DFT results

Calculations on MoP (molybdenum monophosphide) (P6̄m2) (at a pressure of 4 GPa) with PBEsol yield a room-temperature resistivity of 9.6 μΩ-cm.
Calculations on GaBAs2 (R3m) (+0.8% biaxial strain in the (0001) plane) with r²SCAN yield an atomic volume of 18.4 Å³/atom.
As measured, InN (P63mc) has a C11 of 225 GPa (film, grazing-incidence inelastic x-ray scattering), a C13 of 108 GPa (film, grazing-incidence inelastic x-ray scattering) and a C33 of 265 GPa (film, grazing-incidence inelastic x-ray scattering). As measured, InN (P63mc) at ambient pressure has a C12 of 104 GPa (298 K). Calculations on InN (indium mononitride) (at a pressure of 3 GPa) with PBEsol yield a Hill shear modulus of 52.91 GPa, a Young's modulus (Voigt–Reuss–Hill average) of 142.0 GPa, an elastic constant C11 of 227.6 GPa, an elastic constant C12 of 122.7 GPa, an elastic constant C13 of 103.3 GPa and an elastic constant C33 of 234.1 GPa.
With PBEsol, we obtain for PbMg₄Si (P4/mmm) a transverse wave speed cT in a polycrystalline solid of 2.833 km/s and a Debye temperature derived from elastic moduli of 325.5 K.
With HSE06@PBE, we obtain for NaSbF₆ (sodium antimony hexafluoride) (Fm3̄m) (uniaxially strained by +1.5% along [111]) a computed energy gap of 7.70 eV.
Calculations on NbW3 (Pm-3m) with PBE yield a wavenumber of the lowest-lying optical phonon at the Brillouin zone centre (negative if imaginary) of 96.73 cm⁻¹.
Calculations on rock salt calcium monoselenide (+2% isotropic strain within the (001) plane) with PET-OMat-S (machine-learned potential) yield an E(ε) − E(0) of 7.096 meV per atom and an average in-plane stress (tensile positive) of 2.053 GPa.
With PBEsol, we obtain for InBSb2 (P-4m2) a bulk modulus of 62 GPa.
Calculations on InScN₂ (P4̄m2) with PBE (remark: without LO-TO splitting) yield a highest optical phonon frequency at Γ of 572 cm⁻¹.
With PET-OMAD-S (machine-learned potential), we obtain for C15 CaIr2 (Fd-3m) an atomic volume of 17.5 Å³/atom.
With PBEsol, we obtain for MgZnO2 (P4/mmm) (+2.4% biaxial strain in the (001) plane) a me* of 0.23 m_0.
With PBE, we obtain for NaTl-type InNa (-1.2% isotropic strain within the (001) plane) a density of electronic states g(E) within roughly 0.2 eV on either side of the Fermi level of 0.249 states/eV per atom, a Fermi velocity averaged over the Fermi surface of 7.367 10⁵ m/s, an E(ε) − E(0) of 0.609 meV per atom and an average in-plane stress (tensile positive) of -0.268 GPa.
Calculations on PbCd (P4/mmm) with LDA yield a computed energy gap of 0.00 eV.
With PBE, we obtain for Al₂Mo (P4/mmm) an atomic volume of 19.3 Å³/atom.
Calculations on TiGe₃ (I4/mmm) (at the lattice parameters of TiGa₃) with PBEsol (remark: without LO-TO splitting) yield a highest optical phonon frequency at Γ of 240 cm⁻¹.
As measured, unstrained CdSe (P63mc) has a volume of 28.05 Å³/atom (diffraction). Calculations on cubic cadmium(II) selenide (F4̄3m) (+0.8% isotropic strain within the (111) plane) with PBEsol yield an atomic volume of 28.5 Å³/atom.
Calculations on In2BP3 (I-4m2) with PBE+D3 (remark: without LO-TO splitting) yield a highest optical phonon frequency at Γ of 604 cm⁻¹.
Experimentally, unstrained Li3N (P6/mmm) has a band gap of 2.2 eV (300 K). With HSE06@PBE, we obtain for β-trilithium nitride (uniaxially strained by -1.5% along [11̄00]) a computed energy gap of 2.29 eV.
Calculations on GaCaSiH (P3m1) with HSE06 yield a computed Eg (direct) of 1.812 eV.
With r²SCAN, we obtain for B2 GaRu a Debye temperature derived from elastic moduli of 440.2 K.
Calculations on TaW7 (Im-3m) with EAM (force field) (remark: without LO-TO splitting) yield a highest optical phonon frequency at Γ of 232 cm⁻¹.
With HSE06@PBE, we obtain for Ruddlesden-Popper Ba2ZrO4 (I4/mmm) a computed energy gap of 4.98 eV.
Calculations on TaNbC2 (P-6m2) with PET-MAD-S 1.6 (machine-learned potential) (remark: without LO-TO splitting) yield a highest optical phonon frequency at Γ of 694 cm⁻¹.
With PBE, we obtain for B1 carborundum a density of electronic states g(E) within roughly 0.2 eV on either side of the Fermi level of 0.139 states/eV per atom.
With MACE-MPA-0 (machine-learned potential), we obtain for L11 PtAg (R-3m) an atomic volume of 16.4 Å³/atom.
Calculations on Ge₃Si (P4̄m2) (-3% isotropic strain within the (001) plane) with PBEsol yield a Hill shear modulus of 51.01 GPa, a Young's modulus (Voigt–Reuss–Hill average) of 128.2 GPa, an elastic constant C11 of 170.7 GPa, an elastic constant C12 of 34.92 GPa, an elastic constant C13 of 57.75 GPa and an elastic constant C33 of 149.1 GPa.
Calculations on Al₂Nb₄CN (P3̄m1) with PBEsol (remark: without LO-TO splitting) yield a highest optical phonon frequency at Γ of 660 cm⁻¹.
With PBEsol, we obtain for zinc-blende ZnS (F-43m) (+1% biaxial strain in the (001) plane) an E(ε) − E(0) of 0.979 meV per atom and an average in-plane stress (tensile positive) of 0.905 GPa.
With optB88-vdW, we obtain for NbSiC₂ (P3m1) a density of electronic states g(E) within roughly 0.2 eV on either side of the Fermi level of 0.635 states/eV per atom and a Fermi velocity averaged over the Fermi surface of 2.754 10⁵ m/s.
Calculations on ZnCdS₂ (P4̄m2) with LDA yield a directionally averaged hole effective mass (harmonic mean) of 0.293 m_0.
Calculations on A15 CoV₃ with PBEsol yield an atomic volume of 12.1 Å³/atom.
Calculations on Sc₄SeS₃ (Pm3̄m) with optB88-vdW (remark: doubtful: it includes the strain energy of another functional's geometry) yield an alloy formation enthalpy from the Fm3̄m parent compounds ScS and ScSe of 25.46 meV per atom.